Calculated properties

TaFe6Ga [P4/mmm, tetragonal] was studied in SCAN+rVV10 (remark: doubtful: it includes the strain energy of another functional's geometry), where its heat of formation equals -0.08 eV/atom.

HgInAsS [R3m, rhombohedral] was studied in PET-MAD-S 1.6 (machine-learned potential), where its heat of formation equals -0.34 eV/atom.

Within LDA, Na2NbVS4 [P-6m2, hexagonal] is found to have a heat of formation of -1.48 eV/atom.

Within HSE06, KGaS2 [C2, monoclinic] is found to have a heat of formation of -1.11 eV/atom.

Within HSE06, Co2PdPtNi5 [P-1] (P-1 order with 0% unlike pairs) (remark: doubtful: it includes the strain energy of another functional's geometry) is found to have a heat of formation of -0.21 eV/atom.

K2ZrCl4Br2 [I4/m, tetragonal] was studied in TM, where its heat of formation equals -2.00 eV/atom.

Within SOGGA11, Ca3Zn3Cd [Imm2, orthorhombic] (remark: doubtful: it includes the strain energy of another functional's geometry) is found to have a heat of formation of -0.24 eV/atom.

Within RPA@r2SCAN, MgSb2O6 [P-31m] is found to have a heat of formation of -1.91 eV/atom. In experiments on MgSb2O6 (bystromite (tetragonal), P42/mnm), the formation enthalpy is -1743 kJ/mol (powder, 298.15 K, high-temperature oxide melt solution calorimetry).

Within r2SCAN, Cd3Zn3SSe5 [P3m1] (remark: doubtful: it includes the strain energy of another functional's geometry) is found to have a heat of formation of -0.78 eV/atom.

Ba3TaO6 [C2/m, monoclinic] was studied in MACE-MPA-0 (machine-learned potential), where its heat of formation equals -2.83 eV/atom.

Within r2SCAN, BaZrPb2O6 [P4mm, tetragonal] is found to have a heat of formation of -2.32 eV/atom.

Within PBEsol, MgZnSiAl2 [I4mm] is found to have a heat of formation of -0.01 eV/atom.

Within r2SCAN+D3(BJ), HgF [P63mc, hexagonal] is found to have a heat of formation of -1.00 eV/atom. In the lab, HgF (I4/mmm) shows a formation enthalpy of -246.2 kJ/mol (298 K).

Yb3Ag2HgGe3 [Cm, monoclinic] was studied in r2SCAN, where its heat of formation equals -0.58 eV/atom.

Hf3Co2V2Si5 [Pmm2] was studied in PBEsol, where its heat of formation equals -0.30 eV/atom.

Li2TeF6 [P-31c, trigonal] was studied in WC (remark: doubtful: it includes the strain energy of another functional's geometry), where its heat of formation equals -2.37 eV/atom.

Within PBEsol, Fr2CuF5 [P4/mmm] (remark: doubtful) is found to have a heat of formation of -2.12 eV/atom.

Ca2CrTaO6 [C2/m, monoclinic] was studied in PBEsol, where its heat of formation equals -2.85 eV/atom.

Within HSE06, Ta5WMo4 [P4/mmm] is found to have a heat of formation of -0.18 eV/atom.

Ca3Sb2P [P-62m, hexagonal] was studied in r2SCAN, where its heat of formation equals -1.13 eV/atom.

Within r2SCAN, Hf2Zr2N3 [R3m, rhombohedral] is found to have a heat of formation of -1.71 eV/atom.

Within PBEsol, WCo6Al5 [Cmmm, orthorhombic] (ferromagnetically ordered) is found to have a heat of formation of -0.49 eV/atom.

SrVF6 [Fm-3m] was studied in LDA (remark: doubtful: it includes the strain energy of another functional's geometry), where its heat of formation equals -3.54 eV/atom.

Mg4AuCu2Ga [R-3m] was studied in SOGGA, where its heat of formation equals -0.20 eV/atom.